## tetragonal NbZrSr2O6 [No. 123]
PBE results
formation energy: -3.01 eV/atom

## trigonal AlGa5P4As2 [No. 156]
PBE results
calculated band gap: 0.47 eV

## Ge8SSe4Te3 [Pm], +1.5% uniaxial strain along [010]
r2SCAN results
hole mass (harmonic mean over directions): 0.268 m_e

## cubic MnTiSr2O6 [No. 225]
PBEsol+U results
remark: not the ground state
largest spin moment on one atom: 2.632 μB

## tetragonal Al2LuLaO6 [No. 121], +1.5% isotropic strain within the (001) plane
PBE results
strain normal to the (001) plane: -1.068 %

## Be4I5Br3 [P1], -1% biaxial strain in the (001) plane
revPBE+D3(BJ) results
calculated smallest direct gap: 4.519 eV

## orthorhombic AlCoNb [No. 38], under uniaxial strain of +1% in the [010] direction
PBEsol results
longest distance from Nb to its first shell of neighbours: 3.259 Å
mean transverse strain: -0.216 %

## Y4In4AlGaN10 [Pm]
PET-MAD-S 1.6 (machine-learned potential) results
volume: 12.7 Å³/atom

## tetragonal Pd3Ag5 [No. 139]
vdW-DF-C09 results
density of states within about 0.2 eV of the Fermi level: 0.345 states/eV per atom

## orthorhombic GeSi2O6 [No. 21], +2.4% biaxial strain in (001), no Poisson relaxation
HSE06@PBE results
calculated smallest direct gap: 6.331 eV

## Li3Al [I4/mmm]
PBE results
volume: 16.9 Å³/atom

## orthorhombic arsenic anhydride [No. 43], +2.4% isotropic strain within the (100) plane
HSE06@PBE results
calculated band gap: 3.96 eV

## TiSiO4 [Cmmm]
MS2 results
remark: doubtful: it includes the strain energy of another functional's geometry
formation energy: -2.81 eV/atom

## PbSn3S2Se2, sheet, biaxial in-plane strain ε = +4.5%
HSE06 results
remark: doubtful
ionization energy: 4.98 eV

## monoclinic zinc tin trioxide [No. 13], -1% isotropic strain within the (001) plane
MACE-MPA-0+D3(BJ) (machine-learned potential) results
lowest optical phonon at the zone centre (negative if imaginary): 48.97 cm⁻¹

## ZnO [F-43m], -2% biaxial strain in the (111) plane
PET-MAD-S 1.6 (machine-learned potential) results
remark: without LO-TO splitting
highest zone-center phonon frequency: 415 cm-1
measured: ZnO (P63mc): highest zone-centre phonon 552 cm⁻¹ (the silent B1 mode, at 10 K, by inelastic neutron scattering, on a single crystal)

## PdPtAsI [P3m1]
PBE results
formation energy: -0.08 eV/atom

## HfZr2N3 [Immm]
r2SCAN results
longest distance from N to its first shell of neighbours: 2.313 Å

## trigonal LuYLa2O6 [No. 156]
AM05 results
hole mass (harmonic mean over directions): 1.095 m_e

## tetragonal AgTlI2 [No. 123]
RPBE results
volume: 36.5 Å³/atom
measured: AgTlI2 (I4/mcm): volume 33.30 Å³/atom (diffraction)

## Ge3SSe5, sheet
PBE results
remark: doubtful
work function: 5.67 eV

## orthorhombic ordered NiGe0.5Si0.5 [No. 31], +1% isotropic strain within the (001) plane
LDA results
density of states within about 0.2 eV of the Fermi level: 0.277 states/eV per atom

## monoclinic Ti5ZrN6 [No. 12], under uniaxial strain of -1.2% in the [100] direction
revTPSS results
density of states within about 0.4 eV of the Fermi level: 0.399 states/eV per atom

## orthorhombic Hf2CaSnO6 [No. 38]
r2SCAN results
hole mass (harmonic mean over directions): 1.612 m_e

## orthorhombic Ni3Co [No. 65], +2% isotropic strain within the (001) plane
PBEsol results
volume: 10.7 Å³/atom

## hexagonal silicon(IV) oxide [No. 182], P = 8 GPa
HSE06@PBE results
calculated smallest direct gap: 7.583 eV
measured: SiO2 (P42/mnm) at ambient pressure: optical gap 8.75 eV (single crystal, 290 K, optical absorption threshold)

## rhombohedral ordered Mg0.5Cd0.5Te [No. 160]
PBEsol results
calculated smallest direct gap: 1.276 eV

## tetragonal Sn2HgMg2S5 [No. 139]
SevenNet-0 (machine-learned potential) results
lowest optical phonon at the zone centre (negative if imaginary): -29.79 cm⁻¹

## trigonal ordered In0.5Sc0.5N [No. 156]
GLLB-SC results
calculated smallest direct gap: 2.660 eV

## Al2SeS [P3m1]
PBE+D3(BJ) results
volume: 22.9 Å³/atom

## hexagonal Nb3YC3 [No. 187], +3% biaxial strain in (0001), no Poisson relaxation
PBE results
density of states within about 0.2 eV of the Fermi level: 1.059 states/eV per atom
energy relative to the unstrained cell: 31.40 meV/atom
mean in-plane stress, positive in tension: 8.795 GPa

## CoPd2Sb [P-3m1]
PBE results
largest spin moment on one atom: 1.560 μB